First-principles data

## KTa(BO3)2 [R-3m]
r²SCAN results
volume: 13 Å³/atom

## MnPtSi [Pnma]
r²SCAN results
magnetic moment: 1.2 μB/atom
measured: saturation moment per atom = 1 μB (orthorhombic TiNiSi-type, in a saturating field, 2 K, pulsed-field magnetisation up to 600 kOe)